Computed values

| compound | space group | system | theory | remark | result | measured |
|---|---|---|---|---|---|---|
| MoRu5Si4 | P4/mmm, #123 | - | DFT-r2SCAN | - | D(E) averaged from about 0.2 eV below to about 0.2 eV above EF 0.270 states/eV per atom; G_VRH 122.2 GPa; VRH-averaged elastic modulus E 320.9 GPa; elastic stiffness coefficient c11 538.2 GPa; elastic stiffness coefficient c12 144.6 GPa; elastic stiffness coefficient c13 175.4 GPa | - |
| Nb2GaC MAX phase | P63/mmc | +1.6% uniaxial strain along [11-20] | DFT-PBEsol | - | D(E) averaged from about 0.2 eV below to about 0.2 eV above EF 0.435 states/eV per atom; E_strain 2.952 meV per atom; uniaxial stress (+ tensile, − compressive) 4.109 GPa | - |
| C10H14O4Pt | P-1, #2 | +1% biaxial strain in the (001) plane | r2SCAN0 | - | calculated VBM–CBM gap 4.51 eV | - |
| Y4CSeS | Imma, #74 | - | MS-B86bl | doubtful: it includes the strain energy of another functional's geometry | formation enthalpy -1.25 eV per atom | - |
| CHF3 | P63 | at 8 GPa | DFT (LDA) | - | V/N 8.0 Å3/atom | - |
| La3B2C2O2 | C2/m, #12 | - | TM | - | D(E) averaged from about 0.2 eV below to about 0.2 eV above EF 0.276 states/eV per atom | - |
| Hg2Sn2AsSb3 | C2, #5 | - | DFT-r2SCAN | - | Hg-site bond length averaged over the 4 nearest neighbours 2.780 Å | - |
| Ti8Co4SnSb3 | Cm, #8 | - | DFT-HSE06 | - | D(E) averaged from about 0.4 eV below to about 0.4 eV above EF 0.496 states/eV per atom | - |
| Y2CoNi3Si4 | P-4m2, #115 | +1.5% biaxial strain in the (100) plane | MS-PBEl | - | net magnetic moment μ 0.07 μ_B/atom | - |
| YPt3Ge | P4mm, #99 | - | DFT-r2SCAN | - | elastic stiffness coefficient c33 203.3 GPa; elastic stiffness coefficient c44 35.81 GPa; Voigt-Reuss-Hill Poisson ratio ν_VRH 0.324; longitudinal sound speed in the polycrystalline material 3.900 km/s; transverse elastic wave velocity in the polycrystal 1.992 km/s; Debye temperature ΘD from the average sound velocity 250.6 K | - |
| γ-MgH2 | Pbcn | - | DFT-r2SCAN | - | hole effective mass (harmonic mean over directions) 1.166 mₑ | - |
| ScMnFe2C | P4/mmm, #123 | - | PET-OMat-S (machine-learned potential) | without LO-TO splitting | top zone-centre optical mode 632 cm-1 | - |
| NiTa2Ge2 | C2/m, #12 | - | DFT-PBEsol | - | V/N 14.8 Å3/atom | - |
| TiWO5 | Cm, #8 | - | DFT-PBEsol | - | me* 0.64 mₑ | - |
| NaCaPbNbO6 | F-43m | - | DFT-PBEsol | - | me* 0.30 mₑ | - |
| Sr2LaFe3O9 | P-3m1, #164 | +1% biaxial strain in the (0001) plane | DFT-r2SCAN | - | D(E) averaged from about 0.4 eV below to about 0.4 eV above EF 0.213 states/eV per atom; spin polarisation of the electronic states near the Fermi level -5.31 %; maximum local spin moment 3.539 μ_B; E_strain 2.116 meV per atom; avg. in-plane stress (+ = tension) 3.256 GPa | unstrained Sr2LaFe3O9 (P-3c1): ordered moment = 2.53 μB (for Fe, 5 K, neutron powder diffraction) |
| Na3Nb2S11 | C2/c, #15 | - | DFT-HSE06 | doubtful: it includes the strain energy of another functional's geometry | formation enthalpy -0.83 eV per atom | - |
| Cs2LiLaI6 | Fm-3m | - | DFT-PBEsol | - | me* 1.30 mₑ | - |
| GaAl3N2P2 | P3m1, #156 | - | PET-MAD-S 1.6 (machine-learned potential) | - | V/N 15.2 Å3/atom | - |
| Cs2Cu2ZrTe4 | C222, #21 | -1.5% biaxial strain in the (001) plane | DFT-r2SCAN | - | V/N 33.5 Å3/atom | - |
| Ti5Nb4Al | P4/mmm | - | optB86b-vdW | - | calculated VBM–CBM gap 0.00 eV | - |
| Zr2C3 | Cmcm | - | optB86b-vdW | - | D(E) averaged from about 0.2 eV below to about 0.2 eV above EF 0.178 states/eV per atom | - |
| C14H14N4O4 | P-1, #2 | at 2 GPa | r2SCAN+D3(BJ) | - | lowest q = 0 optical phonon frequency ν_opt (minus sign if imaginary) 87.77 cm-1 | - |
| SrFe2Se6 | P-31m, #162 | at 1.5 GPa | DFT-PBEsol | - | calculated VBM–CBM gap 0.00 eV | - |